- CPbSnV in P3m1: PBEsol net magnetic moment μ 0.4 μB/atom
- SSeV in P-3m1, lattice parameters set to TiSSe values: PBE+D3(BJ) mean distance to the closest neighbouring atom 2.435 Å, average V-site bond length (6 nearest neighbors) 2.460 Å
- ordered Hf$_{0.5}$Zr$_{0.5}$O$_{2}$ in Cmmm: PBEsol (remark: without LO-TO splitting) highest optical phonon frequency at Γ 784 cm^-1
- rock-salt calcium sulphide in Fm-3m: PBE+D3 average volume per atom 23 Å³ per atom [observed: volume 23.03 Å³/atom (diffraction)]
- GeSi$_{6}$ in R3m, ε$_{biax}$ = +1% in the (0001) plane: Tersoff (force field) strain-induced change in total energy 2.613 meV/atom, avg. in-plane stress (+ = tension) 2.038 GPa
- FeNiPt in P3m1, ε$_{biax}$ = -2% in the (0001) plane: EAM (force field) strain-induced change in total energy 10.70 meV/atom, avg. in-plane stress (+ = tension) -7.387 GPa
- Hf$_{3}$N$_{6}$TaTi$_{2}$ in C2/m: optB88-vdW average volume per atom 11 Å³ per atom
- C15 Ni$_{2}$Sc: PBE average volume per atom 14 Å³ per atom [observed: volume 13.72 Å³/atom (diffraction)]
- 3R-copper indium oxide: PBEsol single-crystal elastic constant C33 336.5 GPa, single-crystal elastic constant C44 17.69 GPa, Poisson's ratio (Hill) 0.375, longitudinal wave velocity of the polycrystalline aggregate 5.375 km/s, transverse sound velocity v$_{t}$ of the polycrystalline aggregate 2.401 km/s, Debye characteristic temperature from elastic data 337.2 K
- N$_{3}$Sc$_{2}$Y in Cmcm, ε_[010] = -0.75%, uniaxial: PBE calculated electronic band gap 0.6 eV
- ordered W$_{0.25}$Mo$_{0.75}$C in P6$_{3}$/mmc, ε$_{biax}$ = +2.4% in the (0001) plane: r2SCAN average volume per atom 11 Å³ per atom
- CdGa$_{2}$O$_{6}$Sn in P-6m2: MACE-MPA-0 (machine-learned potential) lowest zone-center optical phonon frequency (negative if imaginary) -204.0 cm^-1